| Compound | Space group | System | expt. | Method | Atomic volume [A^3/atom] |
|---|---|---|---|---|---|
| calcite CaCO$_{3}$ | - | - | volume 12.27 Å³/atom (diffraction) | DFT (LDA) | 11.8 |
| NbWO5 | Amm2 | - | - | PET-OMat-S (machine-learned potential) | 14.4 |
| FeCo | R$\bar{3}$m | -1.5% uniaxial strain along [0001] | unstrained FeCo (Pm-3m): volume 11.66 Å³/atom (diffraction) | DFT-PBEsol | 10.8 |
| ordered Ga$_{0.5}$Al$_{0.5}$P | Cm | -1.2% uniaxial strain along [010] | - | DFT-PBEsol | 20.2 |
| LiCs$_{2}$SbI$_{6}$ | Fm$\bar{3}$m | +1.5% biaxial strain in the (001) plane | - | DFT-PBEsol | 41.8 |
| SnGe7 | Cm | -2% biaxial strain in the (001) plane | - | DFT-PBEsol | 23.6 |
| Pt$_{3}$GeSi | Cmcm | -2% biaxial strain in the (001) plane | - | MACE-MPA-0 (machine-learned potential) | 15.5 |
| Ni$_{3}$La$_{7}$ | P6$_{3}$mc | -1% biaxial strain in the (10-10) plane | unstrained Ni3La7 (P63mc): volume 28.83 Å³/atom (diffraction) | DFT-PBE | 28.5 |
| SnTiBa$_{2}$O$_{6}$ | P4/mmm | - | - | DFT (LDA) | 13.1 |
| La$_{2}$O$_{3}$ | P6/mmm | started as P321 | La2O3 (Ia-3): volume 18.62 Å³/atom (diffraction) | PET-OMAD-S+D3(BJ) (machine-learned potential) | 22.7 |
| Co$_{2}$MoNbSi$_{2}$ | Pmn2$_{1}$ | - | - | DFT-PBE | 13.0 |
| SiNi3 | Pm-3m | - | - | DFT-PBEsol | 10.4 |
| 8H-SiC | P63mc | -3% uniaxial strain along [0001] | unstrained SiC (8-layer polytype, P63mc): volume 10.34 Å³/atom (diffraction) | PET-OMAD-S (machine-learned potential) | 10.1 |
| ZnCdMg$_{2}$Te$_{4}$ | R3m | - | - | MACE-MPA-0 (machine-learned potential) | 33.8 |
| Ti$_{2}$ZrBa$_{3}$O$_{9}$ | Pmm2 | at 1.5 GPa | - | DFT (r2SCAN) | 13.5 |
| Fe4Ni | R-3m | at 6 GPa | - | MEAM (force field) | 11.3 |
| Cu | Im-3m | - | Cu (Fm-3m): volume 11.49 Å³/atom (180 K, diffraction) | GFN1-xTB (tight binding) | 14.1 |
| Nb$_{2}$Zr$_{2}$HfN$_{5}$ | I4mm | - | - | PET-OMAD-S (machine-learned potential) | 11.2 |
| Al$_{9}$NbTaTi | Fmm2 | - | - | revTPSS | 15.6 |
| Zn$_{5}$CdS$_{6}$ | P3m1 | - | - | Stillinger-Weber (force field) | 20.6 |
| Ni$_{2}$Pd$_{2}$SiGe$_{3}$ | Pm | +3% biaxial strain in the (001) plane | - | PW91 | 15.3 |
| HfVCN | R3m | - | - | DFT-PBEsol | 10.2 |
| TiS | Fm$\bar{3}$m | - | TiS (R-3m): volume 14.86 Å³/atom (diffraction) | MACE-MPA-0 (machine-learned potential) | 14.6 |
| V$_{2}$H | I4$_{1}$/amd | +2% biaxial strain in the (100) plane | - | PET-MAD-S 1.6 (machine-learned potential) | 9.8 |